First-principles data

With MACE-MPA-0 (machine-learned potential), we obtain for an atomically thin sheet of WTeSe a formation energy of -0.34 eV/atom.

With PBE, we obtain for half-Heusler LuNiSb in F4̄3m, No. 216 a volume of 20.7 Å³/atom. As measured, it has a volume of 20.04 Å³/atom (diffraction).

With MEAM (force field), we obtain for L12 PdCu₃ (-1.5% biaxial strain in the (001) plane) an energy relative to the unstrained cell of 2.449 meV/atom and a mean in-plane stress, positive in tension of -2.247 GPa.

With r2SCAN+D3(BJ)-ATM, we obtain for cubic BSb a volume of 17.9 Å³/atom.